DFT results

Formula  Symmetry  System  lab value  Functional  Result
Gd2O  No. 166  -  -  r2SCAN  volume 22 Å³ per atom
RbCoO2  No. 166  -  -  PBE  B_0 121 GPa
ordered K0.5Na0.5Po  No. 194  -  -  r2SCAN+rVV10  calculated direct gap E_g^dir 0.08 eV
SnB6  No. 221  no spin  -  PBE  B_0 151 GPa
BaAu2P4  Fddd  -  volume 22.54 Å³/atom (293 K, diffraction)  r2SCAN  volume 24 Å³ per atom
Ag2Pd3O4  No. 191  -  -  HSE06  ΔE_f -0.3 eV per atom
K2Mn5Cl12  No. 12  -  -  r2SCAN+U+rVV10  ΔE_f -1.8 eV per atom
EuIrGe2  No. 63  -  -  r2SCAN  ΔE_f -0.7 eV per atom
SrRh2As2  No. 139  -  -  r2SCAN  theoretical density 7.39 g/cm^3; cohesive energy per atom 4.57 eV per atom; N(E_F) 0.63 per eV per atom
NiCoO(AsO4)  No. 15  -  -  r2SCAN+U  theoretical density 5.06 g/cm^3
Na5Cu3Au2O10  C2/m  -  -  HSE06  calculated direct gap E_g^dir 2.43 eV
KAg3Te2  C2/m  -  -  HSEsol  calculated VBM–CBM gap 0.9 eV